Computed values

USn3 intermetallic (Pm-3m) was studied in HSE (remark: not the ground state; doubtful), where its volume equals 25.9 Å³/atom. As measured, it has a volume of 24.38 Å³/atom (diffraction).